Within GFN1-xTB (tight binding), CdPb3Se4 [P4/mmm, no. 123] ((100) in-plane biaxial strain of -1%) is found to have a strain energy of 1.902 meV/atom and a half-trace of the in-plane stress tensor (compression negative) of -1.181 GPa. Within r2SCAN-L, Te [P3121, no. 152] (uniaxial strain ε = +1.2% along [0001]) is found to have a cell volume per atom of 36.5 Å^3/atom. When unstrained Te (P3121) is measured, the volume is 33.99 Å³/atom (diffraction). Within PET-MAD-S 1.6 (machine-learned potential), Cs3RhCl6 [R-3] is found to have a C44 of 6.60 GPa, a Poisson's ratio (Voigt–Reuss–Hill average) of 0.390, a longitudinal sound velocity vl (polycrystalline) of 2.514 km/s, a vt (polycrystal) of 1.067 km/s and a Debye temperature from elastic constants of 110.8 K. Within HSE06, Ni3CoZr2Ge3 [Amm2, no. 38] (+2% biaxial strain in (001), no Poisson relaxation) is found to have a computed VBM–CBM gap of 0.00 eV. Within PET-MAD-S 1.6 (machine-learned potential), WMoPb2O8 [I-4, no. 82] (remark: without LO-TO splitting) is found to have an ω_max(Γ) of 907 1/cm. Within r2SCAN, In2AgSc [Pm-3m, no. 221] is found to have a volumetric mass density of 7.467 g/cm3, an average nearest-neighbor distance ⟨dNN⟩ of 2.963 Å and a cell length a of 6.981 Å. CoPt3 [Pm-3m] (-1% uniaxial strain along [001]) was studied in MS-PBEl, where its net magnetic moment μ equals 0.77 Bohr magnetons per atom. As measured, unstrained Co0.25Pt0.75 (Pm-3m) has a saturation moment per atom of 0.7 μB. Within SCAN+rVV10, GaAl5P5As [Pmm2, no. 25] (+6.75% shear, axes [001] and [010]) is found to have a hole effective mass mh* harmonically averaged over directions of 0.334 mₑ. AuCoBa2 [R3m, no. 160] was studied in r2SCAN, where its volumetric mass density equals 5.894 g/cm3, its average nearest-neighbor distance ⟨dNN⟩ equals 2.977 Å, its cell length a equals 4.475 Å, its cell parameter along the c axis equals 25.85 Å and its mean bond length between the Co site and its 3 nearest neighbours equals 2.584 Å. TiHfZrTaSe8 [Cm] (at 1 GPa) was studied in r2SCAN+D3(BJ), where its cell volume per atom equals 22.9 Å^3/atom. Within LAK, CrMoN2 [P-3m1] is found to have a computed VBM–CBM gap of 0.00 eV. Nb2Li2SeS5 [Cm, no. 8] was studied in SevenNet-0 (machine-learned potential), where its formation energy equals -0.96 eV per atom.